r2SCAN gives ordered Zr<sub>0.75</sub>Ti<sub>0.25</sub>AuAl [C2/m] a volume of 17.9 Å³ per atom. LDA gives CsLaHgBr6 [P312] (at 1 GPa) a volume of 35.5 Å³ per atom. r2SCAN predicts that Sc<sub>5</sub>Ni<sub>3</sub> [P4/mmm] has a volume of 18.2 Å³ per atom. PBEsol predicts that ordered Sr<sub>0.5</sub>Ca<sub>0.5</sub>Sc<sub>2</sub>O<sub>4</sub> [F-43m] has a volume of 13.5 Å³ per atom. PBEsol predicts that dilithium peroxide (LiO) [P-6m2] has a volume of 8.2 Å³ per atom. In the lab, LiO (P63/mmc) shows a volume of 8.47 Å³/atom (diffraction). PBEsol predicts that CuAu-ordered Ga2PAs [P-4m2] has a volume of 21.4 Å³ per atom. TM predicts that ordered CaSi<sub>0.5</sub>Ge<sub>0.5</sub>O<sub>3</sub> [Fm-3m] has a volume of 9.9 Å³ per atom. PET-OMAD-S (machine-learned potential) predicts that Hf6NiGe2 [P-62m] (-1% uniaxial strain along [0001]) has a volume of 18.5 Å³ per atom.